DFT results

Task: estimate the r2SCAN+rVV10 result for CrAlScFeTe6 [No. 14].
Answer: volume 30.1 Å³/atom

Q: What does DFT (r2SCAN) give for PtSr3N2S2 [No. 6]?
A: The net spin moment is 0.01 μB per atom.

Task: estimate the r2SCAN+rVV10 result for Mo4MnCoNiB7N7SeS7Cl6(0001) [No. 143].
Answer: surface energy 0.17 J m-2

Q: What does DFT (r2SCAN) give for ScAg2YO4 [No. 164]?
A: The ΔE_f is -2.45 eV per atom.

Task: estimate the DFT (r2SCAN) result for TaZnN2 [No. 227].
Answer: ΔE_f -0.60 eV per atom

Task: estimate the PBEsol+DMFT at 600 K with a fixed double counting, paramagnetic result for Cr2CAs [P63/mmc] (double counting: fixed, bands: pbesol, kelvin: 600).
Answer: calculated paramagnetic-phase band gap from dynamical mean-field theory 0.0 eV, mass enhancement m*/m from DFT+DMFT 1.67, DMFT Sommerfeld coefficient C_el/T per formula unit 17.7 mJ/(mol K²), maximum persistent local moment μ_loc (one Cartesian component, paramagnetic DMFT) 0.60 Bohr magnetons and largest instantaneous local magnetic moment along one axis from DMFT 2.02 Bohr magnetons

Task: estimate the r2SCANh result for TiPdO4 [No. 109].
Answer: calculated direct band gap 1.80 eV, calculated band gap including spin-orbit coupling 1.78 eV, crystal density 5.79 g/cm3 and decomposition energy (negative if stable) 37 meV per atom

Task: estimate the r2SCAN+U result for PdCuO2 [No. 67].
Answer: largest atomic magnetic moment 0.65 Bohr magnetons, magnetization 0.00 T and energy change from FM to the most stable non-FM ordering -26 meV per magnetic atom

Task: estimate the r2SCAN+U result for Ti3Fe8O16 [No. 10].
Answer: calculated band-gap energy 0.83 eV

Task: estimate the r2SCAN+rVV10 result for MoLa3As5 [No. 14].
Answer: calculated band-gap energy 0.00 eV

Q: What does DFT (r2SCAN) give for Sr2Al2O5 [P-1]?
A: The ΔE_f is -3.26 eV per atom.

Task: estimate the r2SCAN+rVV10 result for Zr3Sc3Si2P4S24Cl [No. 1].
Answer: crystal density 2.56 g/cm3, decomposition energy (negative if stable) 40 meV per atom and crystal binding energy relative to isolated atoms 4.62 eV per atom

Q: What does DFT (r2SCAN) give for Al3MnGe [No. 139]?
A: The volume is 15.6 Å³/atom.

Task: estimate the DFT (r2SCAN) result for SnCr3S8 [No. 166].
Answer: calculated band-gap energy 0.00 eV

Task: estimate the r2SCAN+rVV10 result for Cu4(SO4)Se [P4/nbm].
Answer: calculated band-gap energy 0.00 eV

Q: What does DFT (r2SCAN) give for GaCoMn2 [No. 136]?
A: The calculated band-gap energy is 0.00 eV.
As measured, GaCoMn2 (F-43m) has a band gap of 0 eV (metallic, no gap).